Calculated properties

[HSE06 hybrid DFT] BeCN2 in P21/c: theoretical band gap = 2.8 eV
[r2SCAN+rVV10] ZnBe4Se5 in C2, No. 5: theoretical band gap = 3.1 eV
[r2SCAN meta-GGA] BaRh3O6 in Cmcm, No. 63: theoretical band gap = 0.0 eV
[HSE06 hybrid DFT] HfSnO3 in R-3, No. 148: theoretical band gap = 3.0 eV
[DD-r2SCANH with spin-orbit coupling] zinc metaborate in I-4, No. 82: theoretical band gap = 8.8 eV
[HSE06 hybrid DFT] KTmZrSe4 in Pnma (remark: 4f levels left out): theoretical band gap = 1.5 eV
[r2SCAN meta-GGA] Y2Hf2Mo7O28 in C2/c, No. 15: theoretical band gap = 3.6 eV
[r2SCAN meta-GGA] alpha-aluminum trifluoride in R-3c, No. 167: theoretical band gap = 9.1 eV; vs observed: band gap = 11.0 eV (approximate value)
[HSE06 with spin-orbit coupling] BiInSe3 in R3m, No. 160: theoretical band gap = 0.7 eV; vs observed: BiInSe3 (alloy, R-3m): band gap = 0.85 eV (film, optical)
[r2SCAN+rVV10] Sr5PbB2N4 in I4/mmm: theoretical band gap = 0.2 eV
[HSE06 hybrid DFT] Mg3W2Mo2N8H2 in P-3m1: theoretical band gap = 0.9 eV
[HSE06 hybrid DFT] Be2Si2SbAs3 in Pmma: theoretical band gap = 0.2 eV
[r2SCAN+rVV10] Si16S31 in P1, No. 1: theoretical band gap = 2.5 eV
[HSE06 hybrid DFT] GaReO4 in C2/m, No. 12: theoretical band gap = 0.7 eV
[evGW0] SnSiO4 in I41/amd, No. 141: theoretical band gap = 5.4 eV
[DD-r2SCANH with spin-orbit coupling] AsSe2 in P21/c, No. 14: theoretical band gap = 1.7 eV
[r2SCANh] In8V7O28(PO4) in Cmm2, No. 35: theoretical band gap = 4.5 eV
[r2SCAN meta-GGA] KPt2Zn4 in P4/mmm, No. 123: theoretical band gap = 0.0 eV
[r2SCAN meta-GGA] Sr2PtAuC8 in P-6m2, No. 187: theoretical band gap = 0.0 eV
[HSE06 hybrid DFT] GeNb2O6 in Cc: theoretical band gap = 2.7 eV
[HSE06 hybrid DFT] iron monosilicide in Pm-3m, No. 221: theoretical band gap = 0.0 eV; vs observed: FeSi (cubic, P213): band gap = 0.06 eV (approximate, below 100 K; gap closes at higher temperature)
[HSE06 hybrid DFT] Sc2TeO6 in P42/mnm: theoretical band gap = 4.4 eV
[HSE06 hybrid DFT] Lu3TaO7 in P1, No. 1: theoretical band gap = 5.1 eV
[HSE06 hybrid DFT] TlAcS2 in R-3m, No. 166: theoretical band gap = 2.9 eV
[HSEsol] CaSn3O7 in Cc, No. 9: theoretical band gap = 2.8 eV
[G0W0 with spin-orbit coupling] SeO2 in Ama2: theoretical band gap = 5.6 eV
[HSE06 hybrid DFT] BaZnO2 in P3121: theoretical band gap = 3.9 eV
[r2SCANh] Ni2Pd5O12 in P2/m, No. 10: theoretical band gap = 1.3 eV
[r2SCAN+U] MoB2O6 in Pmn21: theoretical band gap = 3.1 eV
[r2SCAN meta-GGA] LiHg10Zn6RuO18 in P1, No. 1: theoretical band gap = 1.1 eV
[HSE06 hybrid DFT] BaPbSe2 in Fd-3m, No. 227: theoretical band gap = 2.6 eV
[r2SCAN meta-GGA] ScTiN2 in P4/mmm: theoretical band gap = 0.0 eV